{"formula": "TiIrAgCu", "sg": "F4̄3m", "case": "in the unit cell of TiIrPdCu", "xc": "hybrid DFT (HSE06)", "computed band gap [eV]": 0.00}
{"formula": "NbNiAl2", "sg": "Pmmn", "xc": "DFT-PBEsol", "volume [Å³/atom]": 14.4}
{"formula": "Mn₂FeSn₃", "sg": "Cmmm", "xc": "DFT-PBEsol", "volume [Å³/atom]": 17.6}
{"formula": "TiS₂ (titanium(IV) sulfide)", "sg": "P4₂/mnm", "case": "at 2 gigapascals", "xc": "hybrid DFT (HSE06)", "volume [Å³/atom]": 19.0, "expt.": "TiS2 (C2/m) at ambient pressure: volume = 39.12 Å³/atom (diffraction)"}
{"formula": "YFe2SiGe", "sg": "I4mm", "xc": "DFT (r2SCAN)", "remark": "doubtful: it relaxed to a cell whose proportions differ from the given one's by over 8%", "density of states within about 0.4 eV of the Fermi level [states/eV per atom]": 0.401, "spin polarisation near the Fermi level [%]": -13.70, "highest zone-centre vibration of the computed cell [cm⁻¹]": 387.6, "largest spin moment on one atom [μB]": 2.713, "energy of mixing from YFe2Ge2 and YFe2Si2 in the I4/mmm structure [meV/atom]": -45.79}
{"formula": "B₃Al₃P₂Sb₄", "sg": "P3m1", "xc": "DFT-PBEsol", "volume [Å³/atom]": 19.0}
{"formula": "Sc₂Ni₂Si", "sg": "Immm", "xc": "hybrid DFT (HSE06)", "remark": "without LO-TO splitting", "top optical phonon [cm-1]": 370}
{"formula": "PdB", "sg": "Cmcm", "xc": "DFT (r2SCAN)", "density of states within about 0.2 eV of the Fermi level [states/eV per atom]": 0.357, "mean Fermi velocity [10⁵ m/s]": 5.634}
{"formula": "ZrAgSi", "sg": "P6̄m2", "xc": "PET-OMAD-S (machine-learned potential)", "bulk modulus [GPa]": 134}
{"formula": "Mg₂Au₂AlGa", "sg": "P4̄m2", "xc": "optB88-vdW", "density of states within about 0.4 eV of the Fermi level [states/eV per atom]": 0.388, "energy of mixing from MgAuGa and MgAuAl in the F-43m structure [meV/atom]": -2.115}
{"formula": "Ag₃Cu", "sg": "P4/mmm", "xc": "DFT (LDA)", "density of states within about 0.2 eV of the Fermi level [states/eV per atom]": 0.283}
{"formula": "K3H2F", "sg": "P-3m1", "xc": "DFT-PBEsol", "shear modulus (Hill average) [GPa]": 13.45, "Young's modulus (Hill average) [GPa]": 33.02, "elastic constant C11 [GPa]": 37.66, "elastic constant C12 [GPa]": 10.49, "elastic constant C13 [GPa]": 12.59}
{"formula": "Hg₄Zn₄S₇Se", "sg": "P3m1", "xc": "r2SCAN-L", "remark": "doubtful: the gap is so narrow that the bands may be crossed or inverted", "computed smallest direct gap [eV]": 0.062}
{"formula": "InTaF6", "sg": "Fm-3m", "xc": "DFT (r2SCAN)", "remark": "without LO-TO splitting", "top optical phonon [cm-1]": 686}
{"formula": "AlSiS", "sg": "C2/m", "xc": "RS-DDH", "computed band gap [eV]": 1.67}
{"formula": "Rb3LiI8", "sg": "Cm", "xc": "rev-vdW-DF2", "remark": "doubtful", "mean electron mass [m_e]": 0.67}
{"formula": "InGa₂AlAs₄", "sg": "I4̄", "xc": "DFT-PBEsol", "bulk modulus [GPa]": 66}
{"formula": "NaBO₂ (sodium metaborate)", "sg": "Cmc2₁", "case": "-1.5% axial strain in the [010] direction", "xc": "vdW-DF3-opt2", "computed smallest direct gap [eV]": 4.006}
{"formula": "InAl2NAs2", "sg": "Cm", "xc": "r2SCAN-L", "density of states within about 0.2 eV of the Fermi level [states/eV per atom]": 0.053}
{"formula": "Y₅InN₆", "sg": "P2/m", "xc": "hybrid DFT (HSE06)", "computed band gap [eV]": 1.62}
{"formula": "Cu₂CoBr₄", "sg": "I4̄2m", "xc": "DFT-PBEsol", "remark": "doubtful: two programs disagree under PBEsol", "mean electron mass [m_e]": 6.74}
{"formula": "Ba2ScBiO6", "sg": "R-3", "case": "+2% biaxial strain in the (0001) plane, other dimensions held", "xc": "mBEEF", "computed smallest direct gap [eV]": 1.929}
{"formula": "BaIn₂Se₄", "sg": "I422", "xc": "DFT (r2SCAN)", "remark": "doubtful", "mean electron mass [m_e]": 0.35}
{"formula": "NaAgF₆", "sg": "R3̄", "case": "-1% axial strain in the [11̄00] direction", "xc": "DFT (r2SCAN)", "energy relative to the unstrained cell [meV/atom]": 0.067, "uniaxial stress, positive in tension [GPa]": -0.143}
{"formula": "TaTi₃C₂N₂", "sg": "P4/mmm", "case": "in the unit cell of HfTi₃C₂N₂", "xc": "MN15-L", "density of states within about 0.2 eV of the Fermi level [states/eV per atom]": 0.334}
{"formula": "Ra₂HgSeO₆", "sg": "Fm3̄m", "xc": "HISS+SOC", "volume [Å³/atom]": 14.3}
{"formula": "SrNiSi", "sg": "P4/nmm", "xc": "HSE12s", "computed band gap [eV]": 0.00}
{"formula": "ZrTiTe4", "sg": "C2/m", "case": "-1.2% uniaxial strain along [100]", "xc": "r2SCAN+D3(BJ)", "remark": "without LO-TO splitting", "top optical phonon [cm-1]": 248}
{"formula": "BeZnS₂", "sg": "Pmc2₁", "xc": "PBEsol+U", "hole mass (harmonic mean over directions) [m_e]": 0.601}
{"formula": "LaCuGa6", "sg": "P4/mmm", "case": "on the lattice of LaAgGa6", "xc": "hybrid DFT (HSE06)", "density of states within about 0.2 eV of the Fermi level [states/eV per atom]": 0.186}
{"formula": "Cd₆ZnTe₇", "sg": "R3m", "xc": "r2SCAN+rVV10", "volume [Å³/atom]": 33.7}
{"formula": "SrInP", "sg": "P3m1", "xc": "DFT (LDA)", "hole mass (harmonic mean over directions) [m_e]": 0.289}